First-principles data

Q: What does r2SCAN+rVV10 give for PbCl2 (P-6)?
A: The ΔE_f is -1.40 eV/atom.
When PbCl2 (Pnma) is measured, the formation enthalpy is -359 kJ/mol (standard enthalpy quoted from a thermochemical table).

Q: What does r²SCAN give for Zr2PbB2 (P-6m2)?
A: The ΔE_f is -0.77 eV/atom.

Q: What does r2SCAN+rVV10 give for WF3 (P63/mcm)?
A: The largest site-resolved magnetic moment is 1.22 μ_B, the magnetization is 0.00 T and the ferromagnetic stabilization energy relative to the lowest competing magnetic order is -132 meV per magnetic atom.

Task: estimate the r²SCAN result for Li4Ti3O8 (P2).
Answer: calculated VBM–CBM gap 2.68 eV